Simulation summary

With PBE, we obtain for Pb6SSe4Te in P-6m2, hexagonal a formation energy from the elements of -0.5 eV/atom.
Calculations on epsilon-iron monosilicide (-3% [001] uniaxial strain, lateral dimensions fixed) with SevenNet-0 (machine-learned potential) (remark: without LO-TO splitting) yield a highest Γ-point phonon frequency of 416 cm^-1. As measured, unstrained FeSi (cubic B20, P213) has a highest zone-centre phonon of 454 cm⁻¹ (single crystal, 4 K, far-infrared reflectivity).
With GLLB-SC, we obtain for ordered ZnSe0.5Te0.5 in P3m1, trigonal a calculated band gap E_g of 1.0 eV. In experiments on ZnSe0.5Te0.5 (alloy, F-43m), the band gap is 2.3 eV.
Calculations on a sheet of Cd2SnGeS4 with LDA yield a DOS near E_F (about ±0.2 eV) of 0.188 states/eV per atom.
Calculations on Li2ScSbS4 in C2/m, monoclinic with GW (G0W0@PBE) yield a calculated band gap E_g of 2.1 eV.
With MACE-MPA-0 (machine-learned potential), we obtain for Zn2Ta2O7 in Fd-3m, cubic (remark: without LO-TO splitting) a highest Γ-point phonon frequency of 935 cm^-1.
Calculations on Mo5Ni in P-6m2, hexagonal with PBE yield an atomic volume of 15 A^3/atom.
With PBE0@PBE, we obtain for Pb6S5Se in P-3m1, trigonal (+2.4% biaxial strain parallel to (0001)) a calculated direct gap E_g,dir of 1.481 eV.